First-principles data

compound & space group & case & measured & method & remark & result \\
\hline
Sc₃Zn₂Ga(110) slab & P4/mmm, no. 123 & 9.3 Å thick layer & - & vdW-DF3-opt1 & doubtful: it includes the strain energy of another functional's geometry & γ_surf 1.50 J m-2 \\
Zn₃Ta₂O₈ & C2/c, no. 15 & antimony dopant on a zinc site (Sb_Zn) (site 2 of 2), 1-in-6 replacement & undoped Zn3Ta2O8 (C2/c): band gap = 4.5 eV (powder, UV-Vis diffuse reflectance) & r2SCAN & - & theoretical width of the largest electronic gap close to E_F 2.025 eV; theoretical HOMO-LUMO gap 0.890 eV \\
pyrite iridium oxide & - & cadmium dopant on an iridium site (Cd_Ir), 1-in-16 replacement & - & r2SCAN & doubtful: the average over energy may be far from the value at the Fermi level itself, and can even change the other way & D(E) averaged from about 0.4 eV below to about 0.4 eV above E_F 0.598 states/eV per atom \\
Mo₃S₅Se & P3m1, no. 156 & bismuth dopant on a molybdenum site (Bi_Mo) (site 2 of 3), 1-in-12 replacement & - & MACE-MPA-0 (machine-learned potential) & doubtful: it includes the strain energy of another functional's geometry & substitutional energy 6.13 eV \\
Rb₂KRhCl₆(112̄0) slab & P3̄m1, no. 164 & 10.5 Å thick layer & - & r2SCAN+rVV10+SOC & - & electron affinity χ 4.27 eV \\
scandium(III) selenide (Sc₂Se₃) & P2₁/m, no. 11 & (010) face, 9.5 Å thick layer & - & PBEsol & - & ionization potential 5.62 eV \\
Sr₂YAg₂ & P4/mbm, no. 127 & indium dopant on a silver site (In_Ag), 1-in-12 replacement & - & r2SCAN & - & D(E) averaged from about 0.4 eV below to about 0.4 eV above E_F 0.843 states/eV per atom \\
stannite Cu₂CdGeTe₄ & - & nickel dopant on a copper site (Ni_Cu), 1-in-8 replacement & - & PBEsol & doubtful & cell spin magnetic moment 0.237 μB; largest local magnetic moment (spin contribution) 0.120 μB \\
Hf2CrN3 & Immm & (001) surface, 18.4 Å film & - & r2SCAN & - & γ_surf 2.73 J m-2 \\
Ti₃PN & Cmcm, no. 63 & - & - & PBEsol & - & average volume per atom 12.3 Å³/atom \\
Al2BAs3 & Imm2 & P substituting for As (next to 2 Al and 2 B), 1 in 27 & - & TM & - & theoretical width of the largest electronic gap close to E_F 0.782 eV; theoretical HOMO-LUMO gap 0.782 eV \\
In₃Al₂N₄As & Cm, no. 8 & lead dopant on an aluminum site (Pb_Al) (next to 1 N), 1-in-6 replacement & - & r2SCAN & - & D(E) averaged from about 0.4 eV below to about 0.4 eV above E_F 0.106 states/eV per atom \\